formula	space group	case	experimental value	theory	remark	result
triclinic BiBr$_{3}$I$_{3}$Na$_{2}$Tl	P1, no. 1	-	-	DFT-r2SCAN	doubtful	CBM effective mass 1.08 mₑ
orthorhombic tin selenide	Fmm2, no. 42	-	SnSe (Fm-3m): volume = 27.27 Å³/atom (diffraction)	r2SCAN+rVV10	-	volume per atom 28.7 Å³ per atom
orthorhombic perovskite barium titanate	-	shear strain of +1.12% between the [100] and [001] directions	unstrained BaTiO3 (P4mm): band gap = 3.2 eV	WC	-	calculated band-gap energy 2.26 eV
trigonal As$_{2}$Ga$_{3}$Sb	P3m1, no. 156	-	-	DFT-r2SCAN	-	bulk modulus B 63 GPa
rhombohedral AlAs$_{3}$Ga$_{3}$P	R3m, no. 160	+2.4% biaxial strain in (11$\bar{2}$0), no Poisson relaxation	-	DD-r2SCANH	-	calculated direct band gap 1.408 eV
rhombohedral InSbSe$_{2}$	R$\bar{3}$m, no. 166	-	-	DFT-PBEsol	-	second-order elastic constant C$_{44}$ 40.98 GPa; VRH Poisson's ratio 0.291; polycrystalline P-wave velocity 3.482 km/s; transverse acoustic velocity v$_{T}$ in polycrystalline form 1.890 km/s; elastic-constant Debye temperature T$_{D}$ 211.6 K
cubic Cu$_{3}$Ti	Fm$\bar{3}$m, no. 225	-	-	MACE-MPA-0 (machine-learned potential)	-	bulk modulus B 143 GPa
L12 Mn3Ge	Pm-3m	+1% biaxial strain in the (001) plane	-	HSEsol	doubtful	wavenumber of the lowest-lying optical phonon at the Brillouin zone centre (negative if imaginary) 152.6 cm^-1
monoclinic Cl$_{3}$CsIKPd	Pm, no. 6	-	-	DFT-r2SCAN	doubtful	directionally averaged hole effective mass (harmonic mean) 1.964 mₑ
tetragonal Al$_{2}$CaCu$_{4}$	I4/mmm, no. 139	keeping the CaMg$_{2}$Cu$_{4}$ lattice	-	DFT-r2SCAN	-	phonon-induced electrical resistivity parallel to the basal plane at room temperature 14.96 μΩ cm; phonon-limited resistivity along the c axis at room temperature 22.91 μΩ cm; λ 0.454; electron MFP at room temperature 8.426 nm
orthorhombic Cu$_{2}$Si	Cmcm, no. 63	-	-	DFT-PBEsol	without LO-TO splitting	highest Γ-point phonon frequency 298 cm^-1
LiMgHgBi	F-43m	-	-	DFT-HSE06	doubtful: the gap is so narrow that the bands may be crossed or inverted	calculated direct band gap 0.138 eV
BaSrLa2Ag8	Immm	-	-	WC	doubtful: it includes the strain energy of another functional's geometry	E$_{f}$ -0.22 eV per atom
cubic aluminum phosphide	-	under uniaxial strain of +2.4% in the [111] direction	unstrained AlP (F-43m): refractive index = 3.027; unstrained AlP (zinc-blende, F-43m): electronic permittivity = 7.5	DFT-r2SCAN	-	wavenumber of the lowest-lying optical phonon at the Brillouin zone centre (negative if imaginary) 424.8 cm^-1; ε$_{∞}$ (isotropic average) 7.356; n$_{∞}$ (orientational average) 2.712; birefringence (n$_{e}$ − n$_{o}$) 0.033
orthorhombic MoN$_{8}$Sc$_{4}$W	F222, no. 22	-	-	DFT-PBEsol	-	volume per atom 12.6 Å³ per atom
tetragonal Au$_{2}$CaIn	P4/mmm, no. 123	-	-	vdW-DF-cx	-	E$_{f}$ -0.57 eV per atom
tetragonal CdSe$_{2}$Sn	P4/mmm, no. 123	keeping the CdPbSe$_{2}$ lattice	-	SCAN+rVV10	-	average DOS within approximately ±0.2 eV of the Fermi level 0.166 states/eV per atom; average v$_{F}$ 7.414 10⁵ m/s
D1a MoNi$_{4}$	-	-	a = 5.73, c = 3.57 Å (D1a)	DFT-r2SCAN	-	lattice parameter a 5.670 Å; c lattice constant 3.522 Å; density ρ 9.698 g/cm3; mean nearest-neighbour distance 2.507 Å; mean bond length at the Mo site for 12-fold coordination 2.524 Å
orthorhombic Al$_{4}$CuIr$_{2}$Ni	Cmmm, no. 65	-	-	DFT-PBEsol	without LO-TO splitting	highest Γ-point phonon frequency 419 cm^-1
Cu2Se	P43212	on the lattice of Cu2S	-	DFT-PBEsol	-	mean nearest-neighbour distance 2.306 Å; average distance from the Se site to its 6 nearest neighbors 2.326 Å
rhombohedral CsK$_{3}$O$_{6}$Pb$_{4}$	R3, no. 146	-	-	DFT (LDA)	-	calculated band-gap energy 1.53 eV
trigonal SSe$_{2}$Te$_{3}$Zn$_{6}$	P3m1, no. 156	-	-	DFT-PBEsol	-	volume per atom 24.6 Å³ per atom
wurtzite lanthanum nitride	-	-	-	evGW@r2SCAN	-	calculated band-gap energy 2.55 eV
Na5H3F2	C2/m	-	-	DFT-PBEsol	-	volume per atom 13.1 Å³ per atom
rhombohedral Cl$_{2}$CsIn	R$\bar{3}$m, no. 166	-	-	DFT-PBEsol	-	CBM effective mass 0.48 mₑ
WNi3	I4/mmm	at 5 GPa	-	DFT-PBEsol	-	wavenumber of the lowest-lying optical phonon at the Brillouin zone centre (negative if imaginary) 189.6 cm^-1
tetragonal H$_{2}$SeSr$_{2}$	I4/mmm, no. 139	-	-	DD-RSH-CAM	-	calculated direct band gap 3.974 eV
tetragonal K$_{2}$O$_{4}$RbRe	I$\bar{4}$, no. 82	-	-	SevenNet-0 (machine-learned potential)	-	E$_{f}$ -1.61 eV per atom
rhombohedral Hg$_{3}$Mg$_{2}$Se$_{3}$Te$_{2}$	R3m, no. 160	under biaxial strain of +1.5% in the (0001) plane	-	DFT-r2SCAN	-	strain perpendicular to the (0001) plane -1.250 %
Ta6PtSn	Pm-3	-	-	DFT-PBEsol	doubtful: the average over energy may be far from the value at the Fermi level itself, and can even change the other way	average DOS within approximately ±0.2 eV of the Fermi level 1.377 states/eV per atom
orthorhombic AgAu$_{3}$	Pmm2, no. 25	-	-	vdW-DF-cx	-	average DOS within approximately ±0.2 eV of the Fermi level 0.335 states/eV per atom; average v$_{F}$ 10.12 10⁵ m/s
monoclinic MgPb$_{2}$S$_{4}$Sn	P2/m, no. 10	-	-	PET-OMAD-S (machine-learned potential)	-	E$_{f}$ -0.72 eV per atom